Calculated properties

* KYS2 (R-3m, rhombohedral), same cell size and shape as KLaS2: PBEsol elastic constant C13 10.23 GPa, elastic constant C33 47.69 GPa, elastic constant C44 18.15 GPa, Poisson's ratio (Hill) 0.175, longitudinal sound velocity vl (polycrystalline) 4.469 km/s, transverse elastic wave velocity in the polycrystal 2.804 km/s
* ZrFeSi (P4/nmm, tetragonal): r²SCAN D_calc 6.338 g cm⁻³, nearest-neighbor distance averaged over all atoms 2.445 angstrom, length of lattice vector a 3.850 angstrom, length of lattice vector c 6.191 angstrom, mean bond length between the Zr site and its 10 nearest neighbours 2.825 angstrom
* ScIrPdB2 (I-4m2, tetragonal): r²SCAN electronic DOS in a window of about ±0.2 eV centered on the Fermi energy 0.295 states/eV per atom, shear modulus (VRH average) 128.7 GPa, modulus of elasticity (Hill average) 325.1 GPa, elastic constant C11 368.1 GPa, elastic constant C12 201.9 GPa, elastic constant C13 137.5 GPa
* CMn2 (C2/m, monoclinic), AFM ↑↓↑↓: HSE06 electronic DOS in a window of about ±0.4 eV centered on the Fermi energy 0.322 states/eV per atom, spin polarisation near the Fermi level 7.25 %, largest local spin magnetic moment μ_spin 2.829 μ_B
* Ca3Sc2HfO9 (P-3m1), on the lattice of Ba3Sc2HfO9: rMS-RPBEl electronic DOS in a window of about ±0.4 eV centered on the Fermi energy 0.720 states/eV per atom
* Y3Ru4Sb (R-3m, rhombohedral): BEEF-vdW volume 19.0 Å³/atom
* NiCu (P3m1, trigonal): LDA net magnetization 0.19 μB per atom
* Mg2CrN3 (C2/c): PBEsol+SOC electronic DOS in a window of about ±0.4 eV centered on the Fermi energy 0.265 states/eV per atom, largest local spin magnetic moment μ_spin 1.093 μ_B, maximum absolute site-resolved orbital moment m_orb 0.018 μ_B
* Sc2Hf2Pd9Pt3 (Cm): PBEsol E_form -0.97 eV per atom
* 27H-silicon carbide, +1% isotropic strain within the (0001) plane: r2SCAN+D3(BJ)-ATM elastic strain energy 3.963 meV atom⁻¹, average in-plane normal stress (+ tensile, − compressive) 6.070 GPa
* Pb5S2Te3 (R-3m): PET-OMAD-S (machine-learned potential) E_form -0.43 eV per atom
* Hf6Ga2B (P4/mmm, tetragonal): MACE-MPA-0 (machine-learned potential) E_form -0.29 eV per atom
* Ba2Ag2ZnO2Se2 (I4/mmm): PBEsol direction-averaged hole mass mh (harmonic mean) 0.246 m_0, shear modulus (VRH average) 36.12 GPa, modulus of elasticity (Hill average) 92.75 GPa, elastic constant C11 126.2 GPa, elastic constant C12 72.20 GPa
* FePt5 (P4/mmm, tetragonal): WC (remark: doubtful: it includes the strain energy of another functional's geometry) E_form -0.09 eV per atom
* BaCuTeF (P4/nmm, tetragonal), same cell size and shape as BaCuSeF: PBEsol (remark: doubtful) static εr 12.4
* ordered Sn0.5Ge0.0625Si0.4375 (P-4, tetragonal): r²SCAN length of lattice vector a 6.008 angstrom, length of lattice vector c 12.01 angstrom, D_calc 4.669 g cm⁻³, nearest-neighbor distance averaged over all atoms 2.527 angstrom
* C14H24Ge2 (C2/m, monoclinic): DSH calculated E_gap 7.69 eV
* Be2NiPdO6 (R3, rhombohedral): r²SCAN calculated minimum vertical band gap 1.414 eV
* ordered HfSi0.5Ge0.5O4 (I-4m2, tetragonal): MACE-MPA-0+D3(BJ) (machine-learned potential) E_form -3.13 eV per atom
* SnPbSeTe (R3m, rhombohedral): HSE06 (remark: doubtful: it includes the strain energy of another functional's geometry) E_form -0.43 eV per atom
* Cu2ZnPbS2Se2 (Fmm2): BEEF-vdW E_form -0.37 eV per atom
* Pd3CuO (Pm-3m, cubic): BEEF-vdW volume 14.8 Å³/atom
* TaSiAs (P3_112, trigonal): PBEsol volume 15.3 Å³/atom; vs expt.: TaSiAs (P4/nmm): volume 16.03 Å³/atom (diffraction)
* RbNa2Ag3P2 (R-3m, rhombohedral): PBEsol volume 23.1 Å³/atom
* LaPt2Ga (P6_3/mmc, hexagonal): HSE06 calculated E_gap 0.00 eV
* CrRh2Te4 (C2/m, monoclinic), -2% isotropic strain within the (100) plane: SevenNet-0 (machine-learned potential) elastic strain energy 4.435 meV atom⁻¹, average in-plane normal stress (+ tensile, − compressive) -1.457 GPa
* Cd2ZnSb2 (P3m1, trigonal), same cell size and shape as Mg2ZnSb2: LDA electronic DOS in a window of about ±0.2 eV centered on the Fermi energy 0.334 states/eV per atom
* WV2C (Cmcm), +3% uniaxial strain along [100]: r²SCAN d_max from V to its first coordination shell 2.411 angstrom, mean transverse normal strain -0.920 %
* Hf3ZnO (Cmcm, orthorhombic), same cell size and shape as Hf3NiO: r²SCAN nearest-neighbor distance averaged over all atoms 2.324 angstrom, mean bond length between the Zn site and its 6 nearest neighbours 2.720 angstrom
* ZrCr6Ge6 (P6/mmm), -0.75% uniaxial strain along [0001]: PET-OMat-S (machine-learned potential) volume 14.0 Å³/atom
* C22H15Cl2O6P (P1, triclinic): HSE06+D3(BJ) (remark: doubtful) electron effective mass 4.21 m_0
* ZnLuAlTe4 (I-4, tetragonal): r²SCAN E_form -0.78 eV per atom